First-principles data

[r²SCAN] Li2AlGaSe4 (space group I-4) (remark: without LO-TO splitting): highest-frequency Γ mode without LO–TO splitting = 360 cm-1
[r²SCAN] wurtzite zinc sulfide (remark: without LO-TO splitting): highest-frequency Γ mode without LO–TO splitting = 339 cm-1 [measured: ZnS (F-43m): highest zone-centre phonon = 278 cm⁻¹ (at 16 K, by Raman scattering)]